DFT results

[PBE] rhombohedral Bi1 Li2 Nb1 O6 [R-3]: theoretical smallest direct gap = 1.770 eV
[LDA] monoclinic Ge2 S1 Se3 Sn2 [Pm], +1.8% shear strain between [010] and [001]: hole mass (harmonic mean over directions) = 0.344 m_e, energy relative to the unstrained cell = 0.390 meV/atom, shear stress = 0.300 GPa
[r2SCAN] hexagonal Na1 Sb1 Sn1 [P63mc]: theoretical smallest direct gap = 0.588 eV
[LDA] ilmenite-type MgGeO3: theoretical smallest direct gap = 4.434 eV [experimental value: MgGeO3 (Pbca): optical gap 5.68 eV (polycrystal, 295 K, diffuse reflectance)]
[PET-OMat-S (machine-learned potential)] tetragonal O7 Sr3 Zr2 [I4/mmm]: volume = 15 Å³/atom
[PET-OMAD-S (machine-learned potential)] trigonal Hf1 N3 V2 [P-3m1]: formation energy = -1.4 eV/atom
[PBE] Ti3AlGe2 [P63/mmc]: density = 4.843 g/cm³, mean distance to the nearest neighbour = 2.585 Å, lattice constant a = 3.544 Å, lattice constant c = 19.91 Å, mean distance from the Ge site to its 6 nearest neighbours = 2.556 Å
[SevenNet-0 (machine-learned potential)] tetragonal Ba1 Nb3 O9 Sr2 [P4/mmm]: shear modulus (Hill average) = 69.50 GPa, Young's modulus (Hill average) = 183.5 GPa, elastic constant C11 = 309.1 GPa, elastic constant C12 = 101.7 GPa, elastic constant C13 = 100.8 GPa, elastic constant C33 = 307.4 GPa
[MACE-MPA-0 (machine-learned potential)] monoclinic O8 P2 Zn3 [C2/c], +2.4% uniaxial strain along [001]: energy relative to the unstrained cell = 0.888 meV/atom, uniaxial stress, positive in tension = 0.918 GPa
[PET-MAD-S 1.6 (machine-learned potential)] hexagonal ZnSe, -3% biaxial strain in the (0001) plane: energy relative to the unstrained cell = 16.90 meV/atom, mean in-plane stress, positive in tension = -4.155 GPa
[LAK] trigonal Al2 Cu1 Ge1 S5 [P3m1]: density of states within about 0.2 eV of the Fermi level = 0.340 states/eV per atom
[PBEsol] WSeTe, sheet, -0.5% biaxial strain in its plane (remark: doubtful): electron affinity = 3.9 eV
[r2SCAN+D3(BJ)] Ta2MoReS8 [Cm]: shortest distance from S to its first shell of neighbours = 2.382 Å, longest distance from S to its first shell of neighbours = 2.465 Å
[PBE] tetragonal Ba2 O6 Ti1 Zr1 [P4/mmm], started as Pmm2: volume = 14 Å³/atom
[PBE+D3(BJ)] tetragonal Au1 Cl1 [P42/ncm] (remark: doubtful): hole mass (harmonic mean over directions) = 0.744 m_e
[PBEsol] orthorhombic Co3 Mn2 Ni3 [Pmm2]: longest distance from Ni to its first shell of neighbours = 2.486 Å
[PBEsol] monoclinic C1 O8 Si3 [C2]: formation energy = -2.3 eV/atom
[PBE] GaGe2SbTe5 [P3m1]: density of states within about 0.2 eV of the Fermi level = 0.290 states/eV per atom
[PBE] pre-perovskite PbTiO3 [I4/m]: formation energy = -2.3 eV/atom [experimental value: PbTiO3 (macedonite, P4mm): formation enthalpy -1198.7 kJ/mol (298.15 K)]
[r2SCAN] Ge1 Sb2 Se2 Te2, isolated sheet, -1% uniaxial strain in its plane, at right angles to a shortest lattice vector: hole mass (harmonic mean over directions) = 0.469 m_e
[optB88-vdW] hexagonal Co3 La1 Pb2 [P6/mmm], at 3 GPa (remark: doubtful): density of states within about 0.2 eV of the Fermi level = 0.633 states/eV per atom
[PBEsol] hexagonal Al3 C4 Ta2 [P63/mmc], on the lattice of Zr2Al3C4: density of states within about 0.4 eV of the Fermi level = 0.147 states/eV per atom
[PBE] monoclinic Al2 Ga1 In1 O6 [Cm], -1% biaxial strain in the (010) plane: theoretical smallest direct gap = 3.137 eV
[PBEsol] hexagonal Mo1 P3 Ta1 V1 [P-6]: resistivity times mean free path, ρλ (along c) = 15.29 10⁻¹⁶ Ω m²
[PBE] InSnO3Br [Pmmm], +1.6% biaxial strain in the (001) plane (remark: doubtful): density of states within about 0.2 eV of the Fermi level = 0.162 states/eV per atom
[PBEsol] Mn2NiAuSb2 [R3m], at 6 GPa: density of states within about 0.2 eV of the Fermi level = 0.336 states/eV per atom, spin polarisation near the Fermi level = 4.95 %, largest spin moment on one atom = 3.771 μB
[PBE+D3] LaAlO3 [Imma]: volume = 11 Å³/atom [experimental value: LaAlO3 (Pm-3m): volume 11.11 Å³/atom (diffraction)]
[PBEsol] trigonal C2 Ga1 Nb1 [P-3m1]: density of states within about 0.2 eV of the Fermi level = 0.121 states/eV per atom
[MACE-MPA-0+D3(BJ) (machine-learned potential)] trigonal Lu1 O3 Y1 [P3m1], on the lattice of LaYO3: lowest optical phonon at the zone centre (negative if imaginary) = 73.06 cm⁻¹
[MACE-MPA-0+D3(BJ) (machine-learned potential)] AgCuCl2 [P3m1], +1.2% biaxial strain in the (0001) plane: lowest optical phonon at the zone centre (negative if imaginary) = 20.40 cm⁻¹
[PBE] orthorhombic C1 N3 Nb4 [Cmmm]: volume = 11 Å³/atom
[PET-MAD-S 1.6 (machine-learned potential)] rhombohedral Au1 Cu1 O2 [R-3m]: volume = 14 Å³/atom